Calculated properties

orthorhombic PbCl2 by BLYP -> atomic volume 53.9 A^3/atom; vs measured: volume 25.91 Å³/atom (diffraction)
LuAu2 (I4/mmm, no. 139) by vdW-DF-cx -> atomic volume 19.4 A^3/atom
β-NaFeO2 by r2SCANh -> atomic volume 13.4 A^3/atom; vs measured: volume 13.60 Å³/atom (diffraction)
RbBO2 (R-3c) by HSE06 -> atomic volume 16.5 A^3/atom; vs measured: volume 16.12 Å³/atom (293 K, diffraction)
MnNi (P4/mmm, no. 123) by BLYP -> atomic volume 12.2 A^3/atom; vs measured: volume 11.89 Å³/atom (diffraction)
RhGa3 (P42/mnm, no. 136) by AM05 -> atomic volume 17.0 A^3/atom; vs measured: RhGa3 (Cmc21): volume 15.56 Å³/atom (diffraction)
half-Heusler LuPtBi (F-43m, no. 216) by BEEF-vdW -> atomic volume 25.4 A^3/atom
L12 FePd3 by B3LYP -> atomic volume 15.2 A^3/atom
Eu3S4 (I-43d) by r2SCAN+rVV10 -> atomic volume 22.2 A^3/atom; vs measured: volume 22.14 Å³/atom (diffraction)
AgAlTe2 (I-42d) by HSEsol -> atomic volume 29.8 A^3/atom; vs measured: volume 29.31 Å³/atom (diffraction)
Nb5Ge3 (I4/mcm) by optB86b-vdW -> atomic volume 16.6 A^3/atom
Be (P63/mmc) by optB86b-vdW -> atomic volume 7.9 A^3/atom; vs measured: volume 8.11 Å³/atom (diffraction)
pseudo-hollandite TlCr5Se8 by r2SCAN -> atomic volume 21.8 A^3/atom; vs measured: volume 20.76 Å³/atom (diffraction)
tetragonal ErPO4 by HSEsol -> atomic volume 11.4 A^3/atom; vs measured: volume 11.73 Å³/atom (diffraction)
Zn2P2S6 (C2/m, no. 12) by HSE06 -> atomic volume 23.5 A^3/atom
scheelite-type PbWO4 (I41/a, no. 88) by PBE -> atomic volume 15.7 A^3/atom; vs measured: volume 14.81 Å³/atom (290 K, diffraction)
Sr (Fm-3m) by r2SCAN -> atomic volume 56.7 A^3/atom; vs measured: volume 56.32 Å³/atom (diffraction)
EuCdGeS4 (Ama2, no. 40) by vdW-DF3-opt2 -> atomic volume 23.2 A^3/atom
KYbW2O8 (C2/c) by r2SCAN0 -> atomic volume 12.7 A^3/atom
celestine (SrSO4) by BEEF-vdW -> atomic volume 13.7 A^3/atom; vs measured: volume 12.78 Å³/atom (diffraction)
TlSe-type TlS by r2SCAN -> atomic volume 26.8 A^3/atom; vs measured: volume 25.76 Å³/atom (diffraction)
Hg7InS6Cl5 (P-1, no. 2) by MS2 -> atomic volume 26.1 A^3/atom; vs measured: volume 25.02 Å³/atom (293 K, diffraction)
Tl2O (R-3m) by HSE06+D3 -> atomic volume 21.8 A^3/atom; vs measured: volume 22.51 Å³/atom (diffraction)
skutterudite CoAs3 (Im-3) by B3LYP -> atomic volume 18.0 A^3/atom; vs measured: volume 17.20 Å³/atom (diffraction)
δ-AuSn (P63/mmc) by AM05 -> atomic volume 22.5 A^3/atom; vs measured: volume 22.35 Å³/atom (diffraction)
Sn4As3 (R-3m, no. 166) by rVV10 -> atomic volume 27.1 A^3/atom; vs measured: volume 24.76 Å³/atom (diffraction)
Sr2Si5N8 (Pmn21, no. 31) by revPBE -> atomic volume 12.6 A^3/atom
rocksalt VN (Fm-3m, no. 225) by B3LYP -> atomic volume 9.4 A^3/atom; vs measured: volume 8.82 Å³/atom (293 K, diffraction)
C15 ZrCr2 (Fd-3m) by revPBE -> atomic volume 15.4 A^3/atom; vs measured: volume 15.65 Å³/atom (diffraction)
sylvanite AgAuTe4 by PBEsol -> atomic volume 26.8 A^3/atom; vs measured: volume 27.76 Å³/atom (diffraction)
gamma-Si3N4 by rev-vdW-DF2 -> atomic volume 8.4 A^3/atom; vs measured: Si3N4 (P63/m): volume 10.40 Å³/atom (295 K, diffraction)
alpha-MoSi2 (I4/mmm, no. 139) by HSE06 -> atomic volume 13.2 A^3/atom; vs measured: volume 13.42 Å³/atom (diffraction)